Calculated properties

Calculations on the (1 1 1) surface of Al2 B1 Ir6 (Fm3̄m) (9.1 Å thick film) with r²SCAN yield a specific surface energy of 2.4 J/m^2.
Calculations on B1 Ge1 Na1 O4 (I4̄) with vdW-DF-cx (remark: doubtful) yield a hole effective mass (harmonic mean over directions) of 2.605 m_e.
Calculations on the (10-10) surface of ZnSnF6 (R-3) (7.6 Å film) with r²SCAN yield an ionization potential of 8.8 eV.
With r2SCAN+D3(BJ)+SOC, we obtain for a C-for-S substitution (CS) (6-fold site) in Nb3 S4 (P6₃/m) (site fraction 1/16) a substitution energy E_sub of 2.7 eV.
Calculations on Ag2 Al1 Cu10 Rh2 Ta1 (Fmm2) with r2SCAN-L yield an electronic density of states near the Fermi level (within about 0.4 eV) of 0.606 states/eV per atom.
Calculations on the (1 0 0) surface of Bi1 Co1 La3 (I4/mcm) (3.7 Å thick film) with r²SCAN yield a specific surface energy of 0.9 J/m^2.
With HLE17, we obtain for a W-for-Ti substitution (WTi) in Ag4 Ti1 (C2/m) (site fraction 1/6) an electronic density of states near the Fermi level (within about 0.4 eV) of 0.876 states/eV per atom.
Calculations on a Pd-for-Rh substitution (PdRh) in Ga5 Rh1 Sc1 (P4/mmm) (site fraction 1/4) with r2SCAN+rVV10 yield an electronic density of states near the Fermi level (within about 0.4 eV) of 0.272 states/eV per atom.
With r²SCAN, we obtain for a neutral Al vacancy (site 2 of 2) in Nb12InAl3 (Pmmm) (32-atom cell, from the pure elements) a ΔEf of 4.1 eV.
Calculations on Sc3Ti3FeBiSb (P-6) with MS0 yield an electronic density of states near the Fermi level (within about 0.4 eV) of 0.793 states/eV per atom, a spin polarisation near the Fermi level of 8.39 % and a largest atomic spin magnetic moment of 1.956 μB.
Calculations on the (112̄0) surface of Ga1 Hg1 Sb1 Te1 (R3m) (4.4 Å thick film) with N12-SX yield a calculated Eg (direct) of 2.155 eV.
Calculations on a Zr-for-Ti substitution (ZrTi) in Cd1 O3 Ti1 (Pmc2₁) (site fraction 1/8) with PBEsol0 yield a calculated widest DOS gap near the Fermi level EF of 4.655 eV and a calculated E_LUMO − E_HOMO of 4.655 eV. As measured, undoped Cd1 O3 Ti1 (Pnma) has a band gap of 2.8 eV (powder, diffuse reflectance).
With EAM (force field), we obtain for the (110) surface of PdCuAl2 (Fm-3m) (12.7 Å film) a specific surface energy of 1.1 J/m^2.
With r²SCAN, we obtain for Ag1 Cu1 Ir4 (Amm2) a calculated Eg of 0.0 eV.
With r²SCAN, we obtain for Ge1 La8 S3 Te4 (R3̄m) an a-axis lattice constant of 8.725 Å and a unit-cell edge length c of 22.20 Å.
Calculations on neutral In on the Zr site (InZr) (site 1 of 2) in In1 Zr3 (I4/mmm) (36-atom supercell, Zr-rich conditions) with BEEF-vdW (remark: doubtful: it includes the strain energy of another functional's geometry) yield a ΔEf of 0.9 eV.